First-principles data

According to HSE06, ordered In0.5Al0.5P0.25As0.75 in P-4m2, no. 115 has a calculated largest energy gap near the Fermi level of 1.660 eV and a calculated energy gap between occupied and unoccupied states of 1.660 eV.

At the r2SCAN level, AlCo4NiPt4 in Cmmm, no. 65 (remark: doubtful: the cell and its end members may not have kept one structure) shows a mixing energy relative to Pt4NiAl5 and Pt4NiCo5 in the Cmmm structure of -6.605 meV atom⁻¹.

At the LDA level, Pd5AuCu2 in I4/mmm shows a density of electronic states g(E) within roughly 0.4 eV on either side of the Fermi level of 0.908 states/eV per atom.

At the TM level, a (001) slab of Na4Se4Sn in P-421c, no. 114 (film thickness 3.6 Å) shows a calculated smallest direct gap of 2.082 eV.

At the r2SCAN level, the (11-20) surface of Li2SrSe2 in P-3m1 (6.4 Å film) shows an IP of 4.85 eV.

At the r2SCAN level, Pt6WZn in P4/mmm, no. 123 shows a cell length a of 3.928 Å and a c-axis lattice parameter of 7.801 Å.

In experiments on InP (F-43m), the ionisation energy is 5.7 eV (photoemission threshold). At the HSE06 level, the (001) surface of InP in P42/mnm (10.4 Å film) shows an IP of 5.51 eV.

According to PBEsol, MgPb4Se5 in I4, no. 79 has a calculated VBM–CBM gap of 0.71 eV.

At the HSE06 level, a neutral K interstitial in KInO2 in R-3m (28-atom cell) shows a calculated largest energy gap near the Fermi level of 3.577 eV and a calculated energy gap between occupied and unoccupied states of 0.000 eV.

At the r²SCAN+rVV10 level, an iron-for-indium substitution (site 3 of 3) in In2Pt3 in P63/mmc, no. 194 (1 of 16 replaced) shows a density of electronic states g(E) within roughly 0.4 eV on either side of the Fermi level of 0.250 states/eV per atom, a spin polarization P close to the Fermi level of -10.41 %, a total magnetization of the cell of 4.353 Bohr magnetons and a highest spin moment of any atom of 3.678 Bohr magnetons.

According to r2SCAN, a niobium-for-iron substitution in CuAl2-type iron distannide (25% Nb-doped) (remark: not the ground state) has a cell length a of 6.721 Å, a c-axis lattice parameter of 5.378 Å, an average distance from the dopant site to its 10 nearest neighbors of 2.866 Å and a per-atom volume change ΔV/V0 of 4.763 %.

According to HSE06+D3(BJ), a titanium-for-zirconium substitution in 1T-zirconium ditelluride (11.1% Ti-doped) has a density of electronic states g(E) within roughly 0.4 eV on either side of the Fermi level of 0.189 states/eV per atom.

According to r2SCAN, Au2Ge2La in I4/mmm, no. 139 has a density of electronic states g(E) within roughly 0.4 eV on either side of the Fermi level of 0.276 states/eV per atom.

At the PBEsol level, a neutral hafnium-site vacancy in CuHf4Si in P4/mcc, no. 124 (24-atom supercell, referenced to the pure elements) shows a defect formation energy of 3.39 eV.

According to r²SCAN+SOC, a (001) slab of CdPb2S3 in Cmcm, no. 63 (film thickness 11.7 Å) has an IP of 4.75 eV.

At the r2SCAN level, Ru5Ni3Ir3Co in Imm2 shows an average distance from Ni to its 12 nearest neighbors of 2.629 Å.

At the optPBE-vdW level, Se2TeZr3 in R32, no. 155 shows a calculated VBM–CBM gap of 0.00 eV.

At the mBEEF level, a copper-for-nickel substitution in AlNiRuTi in F-43m, no. 216 (1 of 8 replaced) shows a density of electronic states g(E) within roughly 0.4 eV on either side of the Fermi level of 0.631 states/eV per atom.

According to PBEsol, a (110) slab of PdRhSc2 in P4/mmm, no. 123 (film thickness 6.8 Å) (remark: doubtful) has a density of electronic states g(E) within roughly 0.2 eV on either side of the Fermi level of 0.568 states/eV per atom.

At the HSE06 level, a (010) surface slab of Ni2Pt (approximately 11 Å thick, with Pd on the outermost Ni sites) (remark: doubtful: the cells may be in different spin or electronic states, so their differences needn't come from the stated change) shows a work function Φ of 5.15 eV.

According to r2SCAN, a (001) slab of orthorhombic yttrium chromite (film thickness 5.2 Å) (remark: not the ground state) has a mean nearest-neighbour distance of 1.982 Å, a film thickness t from the outermost nuclear positions of 4.301 Å and a minimum distance between any two atoms of 1.910 Å.

According to HSE06, a hafnium-for-scandium substitution in AuBaSc in P4/nmm, no. 129 (1 of 8 replaced) (remark: doubtful: it includes the strain energy of another functional's geometry) has a substitution energy E_sub of 0.63 eV.

At the LDA level, a tantalum-for-aluminum substitution in chalcopyrite copper aluminum telluride (1 of 8 replaced) shows a total magnetization of the cell of 2.002 Bohr magnetons and a highest spin moment of any atom of 1.110 Bohr magnetons.

According to PBEsol, a neutral niobium-site vacancy (next to 8 Nb) in MoNb3 in P4/mmm, no. 123 (supercell of 32 atoms, under molybdenum-rich conditions) has a defect formation energy of 2.64 eV.

At the PBEsol+D3(BJ) level, CaMg2Al2N4 in Cm (remark: doubtful: it includes the strain energy of another functional's geometry) shows a ΔEf of -1.29 eV per atom.

At the r2SCAN level, a (11-20) slab of F6RaW in R-3m, no. 166 (film thickness 3.8 Å) shows a surface energy of 0.32 J m⁻².

At the PBEsol level, a (100) slab of beta-zirconium monosilicide in Cmcm, no. 63 (film thickness 7.5 Å) shows a surface energy of 2.53 J m⁻².

At the PET-MAD-S 1.6 (machine-learned potential) level, a neutral platinum-site vacancy (next to 2 Al and 10 Pt) in AlPt7 in Fm-3m, no. 225 (supercell of 32 atoms, under aluminum-rich conditions) shows a defect formation energy of 0.85 eV.

At the M08-SO level, a vanadium-for-niobium substitution in BaNbO3 in P63/mmc, no. 194 (1 of 8 replaced) (remark: doubtful: the moment doesn't fit the electron count, so bands are partly filled on this k-mesh) shows a calculated largest energy gap near the Fermi level of 1.719 eV, a calculated energy gap between occupied and unoccupied states of 0.000 eV, a total magnetization of the cell of 2.5 Bohr magnetons and a highest spin moment of any atom of 2.472 Bohr magnetons.

According to r²SCAN+SOC, a (010) slab of Mo4TaTi in Cmmm, no. 65 (film thickness 4.8 Å) has a work function Φ of 3.63 eV.

In the lab, bulk ZrO2 (monoclinic, P21/c) shows a smallest direct gap of 5.3 eV (electron energy loss spectroscopy). At the HSE06 level, the (010) surface of ZrO2 in C2/m (10.4 Å film) shows a calculated smallest direct gap of 4.881 eV.

At the vdW-DF3-opt1 level, PtSiTa in Pnma, no. 62 shows a calculated VBM–CBM gap of 0.00 eV.